Computed values

Sn3S2Se4 (P-3m1), +4.5% biaxial strain parallel to (0001), zero out-of-plane strain by rVV10 -> energy relative to the unstrained cell 37.12 meV/atom, mean in-plane stress, positive in tension 4.571 GPa
Zr4SiGe (I422) by MACE-MPA-0 (machine-learned potential) -> volume 20 Å³/atom
InAlP2 (P-4m2), +3% biaxial strain in the (001) plane, other dimensions held by mBJ -> theoretical band gap 2.2 eV [expt.: In0.5Al0.5P (zincblende random alloy, F-43m): smallest direct gap = 2.6 eV (film, low-temperature optical absorption)]
Sr2SSe (P4/mmm) by PET-OMAD-S (machine-learned potential) -> volume 28 Å³/atom
MgHg4O5 (I4/m) by DFT-PBEsol -> volume 14 Å³/atom
ScHgRbF6 (P312), [11-20] axis strained uniaxially by -1.2% by DFT-PBEsol -> theoretical band gap 3.4 eV
Al3Ti6CN2 (C2/m) by DFT-r2SCAN -> volume 13 Å³/atom
Pt3Te5Se (R3) by rVV10 -> formation energy -0.3 eV/atom
ZnPd4La (Cmmm) by PBEsol+DMFT -> theoretical band gap 0.0 eV
strontium peroxide (SrO2) (Cmcm), [001] axis strained uniaxially by +0.75% by DFT-HSE06 -> theoretical smallest direct gap 4.795 eV
Co4Ca2B4ON (Cmmm), [100] axis strained uniaxially by +2.4% by DFT-r2SCAN -> longest distance from O to its first shell of neighbours 1.559 Å, mean transverse strain -0.493 %
Sr2AlVO6 (Fm-3m) by DFT (LDA) -> lowest optical phonon at the zone centre (negative if imaginary) 116.8 cm⁻¹
ilmenite-type MgGeO3 (R-3), -3% biaxial strain in the (10-10) plane by DFT-HSE06 -> theoretical band gap 6.3 eV [expt.: unstrained MgGeO3 (Pbca): optical gap = 5.68 eV (polycrystal, 295 K, diffuse reflectance)]
L12 Rh3Nb by MS2 -> volume 14 Å³/atom [expt.: volume = 14.34 Å³/atom (diffraction)]
Ga2InBAs4 (Pm) by DFT-r2SCAN -> lowest optical phonon at the zone centre (negative if imaginary) 48.75 cm⁻¹
TiCrMo (Imma) by PET-OMat-S (machine-learned potential) -> formation energy 0.0 eV/atom
B19 IrMo, (001) biaxial strain, ε = +2% by vdW-DF2 -> volume 17 Å³/atom [expt.: unstrained IrMo (Pmma): volume = 14.64 Å³/atom (diffraction)]
delafossite CoPdO2, +1.6% biaxial strain parallel to (10-10), zero out-of-plane strain by HSEsol+SOC -> density of states within about 0.2 eV of the Fermi level 0.078 states/eV per atom, energy relative to the unstrained cell 10.54 meV/atom, mean in-plane stress, positive in tension 10.27 GPa
Sc2S2Te (Immm), (100) biaxial strain, ε = +4.5% by DFT-r2SCAN -> lattice constant a 3.832 Å, lattice constant b 5.321 Å, lattice constant c 13.20 Å, density 3.475 g/cm³, mean distance to the nearest neighbour 2.635 Å, shortest distance from S to its first shell of neighbours 2.556 Å
InTiSc (Cmcm) by DFT-HSE06 -> density of states within about 0.4 eV of the Fermi level 0.358 states/eV per atom, spin polarisation near the Fermi level 45.06 %, largest spin moment on one atom 1.660 μB
barium digermanide (BaGe2) (P-3m1), constrained to the BaSi2 lattice by DFT-r2SCAN (remark: without LO-TO splitting) -> highest zone-center phonon 250 cm-1
Ba2TlTaO6 (Fm-3m) by DFT-PBEsol -> lowest optical phonon at the zone centre (negative if imaginary) -111.7 cm⁻¹, mean electronic relative permittivity 5.307, long-wavelength refractive index (mean over directions) 2.304, birefringence (extraordinary less ordinary index) 0.000
1T-hafnium diselenide (P-3m1), +4.5% [1-100]/[0001] shear strain by MACE-MPA-0+D3(BJ) (machine-learned potential) -> lowest optical phonon at the zone centre (negative if imaginary) 121.0 cm⁻¹
Pt5AlSn (P4/mmm) by MS-PBEl -> density of states within about 0.2 eV of the Fermi level 0.443 states/eV per atom
ZnGeN2 (I-42d) by DFT-PBEsol -> electron effective mass 0.17 m_e
Mn2Sr2OS2F2 (I4/mmm) by PBEsol+DMFT -> largest lasting moment of a d shell in the paramagnet 4.783 μB, largest instantaneous moment of a d shell 4.806 μB
Cd2BeO3 (Imm2) by DD-RSH-CAM -> theoretical smallest direct gap 2.847 eV
Ir2Mo5Nb (P-4m2) by DFT-r2SCAN -> lattice constant a 4.994 Å, lattice constant c 5.003 Å, density 12.74 g/cm³, mean distance to the nearest neighbour 2.567 Å
thallium hexafluoroantimonate (TlSbF6) (R-3m), +1.5% [1-100]/[11-20] shear strain by DFT-HSE06 -> theoretical smallest direct gap 5.939 eV
Cs2GeF2Cl4 (I4/mmm), P = 4 GPa by DFT-r2SCAN -> static dielectric constant 5
AgAlGeS4 (I-4) by AM05 -> theoretical smallest direct gap 2.389 eV
Hg4O2TeS (Cm) by DFT-r2SCAN -> density of states within about 0.4 eV of the Fermi level 0.144 states/eV per atom, highest zone-centre vibration of the computed cell 472.4 cm⁻¹